Within r2SCAN+rVV10, a 2D slab of PtS2 in P-3m1, No. 164 (3-layer stack) is found to have a theoretical band gap of 0.69 eV. Experimentally, PtS2 (1T layered, P-3m1) has a band gap of 1.03 eV (few layers, film, 3.8 nm, 77 K, STS).